Computed values

compound & symmetry & functional & volume of the MLFF-optimized structure without DFT optimization [Å3/atom] & ΔE$_f$ with both energy and relaxation from an ML potential instead of DFT [eV/atom] & energy relative to competing phases from a machine-learning potential, on a geometry optimized with the potential but not with DFT [meV per atom] & experimental value \\
\hline
FeAsO$_4$ & P-1 & a learned potential, on a structure that the potential relaxed and DFT didn't & 13.08 & -1.575 & 8 & FeAsO4 (P21/c): volume 12.36 Å³/atom (diffraction), formation enthalpy -899 kJ/mol (298.15 K, calorimetry) \\
La$_2$SiAs$_2$ & P6$_3$/mmc & a learned potential, on a structure that the potential relaxed and DFT didn't & 24.97 & -1.143 & 264 & - \\